In2GaBAs4 (space group I-4, #82) (+2% (100) biaxial strain, out-of-plane dimension fixed) was studied in HSE06@PBE, where its theoretical lowest direct bandgap equals 0.772 eV. intermetallic WMo3Ag2Pt2 (space group Pmm2, #25) was studied in AM05, where its theoretical electronic band gap equals 0.00 eV. Within HSE06, FeAlNP (space group P3m1, #156) (same cell size and shape as FeAlNAs) is found to have a theoretical electronic band gap of 0.00 eV. Cu (copper) was studied in revTPSS, where its V/N equals 11.2 Å³ per atom. In experiments on Cu (Fm-3m), the volume is 11.60 Å³/atom (diffraction). Within LDA, Na2GeO3 (sodium metagermanate) (space group Cmc21, #36) is found to have a theoretical lowest direct bandgap of 3.236 eV. Within PBEsol, a sheet of GeBiSbS4 (+1% biaxial strain in its plane) is found to have a total energy per atom referenced to zero strain of 1.356 meV/atom and a mean in-plane 2D stress (positive = tensile) of 1.343 N/m. Within PBE, MgZnO2 (space group P3m1) (+3.6% biaxial strain in the (0001) plane) is found to have a strain along the (0001) plane normal of -4.696 %. Within HSE06, W2MoSi6 (space group C222) is found to have a theoretical electronic band gap of 0.36 eV. Within RPBE, ordered Ge1.5Si1.5N4 (space group R-3m, #166) ((0001) biaxial strain, ε = +0.5%) is found to have an electron effective mass m* of 0.33 m_0. SrSc2HfO6 (strontium scandium hafnium oxide) (space group R32, #155) was studied in MACE-MPA-0 (machine-learned potential), where its lowest zone-centre optic mode frequency (negative when imaginary) equals -229.0 1/cm. α-quartz GeO2 (space group P3121) was studied in r²SCAN (remark: doubtful: it includes the strain energy of another functional's geometry), where its E − E(Pbcn) equals 49.85 meV/atom. Within PBE, ordered NaCl0.5Br0.5 (space group R-3m, #166) (remark: without LO-TO splitting) is found to have a highest optical phonon frequency at Γ of 196 1/cm. MoSSe (space group P-6m2, #187) ((0001) biaxial strain, ε = +1%) was studied in vdW-DF-C09, where its electron effective mass m* equals 0.61 m_0. Within LDA, ordered Si0.5Sn0.5 (space group P63mc, #186) is found to have a formation energy from the elements of 0.15 eV atom⁻¹. Within PBEsol, TaW2MoP4 (tantalum tungsten molybdenum phosphide) (space group Cm, #8) ((001) biaxial strain, ε = -0.8%) is found to have a V/N of 14.4 Å³ per atom. Within PET-OMat-S (machine-learned potential), NbCoSi2 (niobium cobalt silicide) (space group P4/mmm, #123) is found to have a bulk modulus of 175 GPa.